Simulation summary

Crystal	Symmetry	Theory	Volume [Å³/atom]	experiment
Cs4Mn3AsF15	Pmmn, No. 59	r2SCAN+U	18.9	-
Ta4ZrScC4	R-3m, No. 166	DFT-r2SCAN	13.4	-
TiTl4O4	P21/m, No. 11	DFT-r2SCAN	21.6	-
Bi2Hg3P4	C2/m, No. 12	r2SCAN+rVV10	25.1	-
MnCu2	C2/m	DFT-r2SCAN	12.4	-
GaZr2	I4/mcm, No. 140	DFT-r2SCAN	20.4	volume 20.39 Å³/atom (diffraction)
GeMoSe5	P21/c, No. 14	r2SCAN+rVV10	26.6	-
Mn3AlC2	P63/mmc	DFT-r2SCAN	10.5	-